* BGaP<sub>2</sub> (R3m, No. 160): DFT (PBEsol) elastic Debye temperature 596.4 K
* orthorhombic elemental iodine (Cmce, No. 64): DFT-LDA volume 34.8 Å³/atom [lab value: volume 41.15 Å³/atom (100 K, diffraction)]
* C<sub>6</sub>H<sub>11</sub>Cl<sub>3</sub>O<sub>2</sub> (P2<sub>1</sub>/c, No. 14), at 1 GPa: r2SCAN+D4 volume 9.4 Å³/atom [lab value: C6H11Cl3O2 (P21/c) at ambient pressure: volume 10.42 Å³/atom (223 K, diffraction)]
* MgZn4SSe4 (R3m), +1.5% biaxial strain in the (10-10) plane: DFT (PBEsol) electron effective mass 0.12 m_e
* BrFeN<sub>3</sub>O<sub>3</sub> (P6<sub>3</sub>mc, No. 186), at 2 GPa: r2SCAN+D3(BJ) theoretical smallest direct gap 1.469 eV
* AcInOS2 (P4/nmm): HSE06 hybrid DFT volume 22.3 Å³/atom
* SbNO (I212121), -4.5% uniaxial strain along [001]: r2SCANh theoretical smallest direct gap 2.729 eV
* C<sub>6</sub>H<sub>4</sub>BCl<sub>3</sub>N<sub>2</sub>Se (C2/m, No. 12), at 1.5 GPa: r2SCAN+rVV10 volume 12.8 Å³/atom [lab value: C6H4BCl3N2Se (C2/m) at ambient pressure: volume 14.43 Å³/atom (296 K, diffraction)]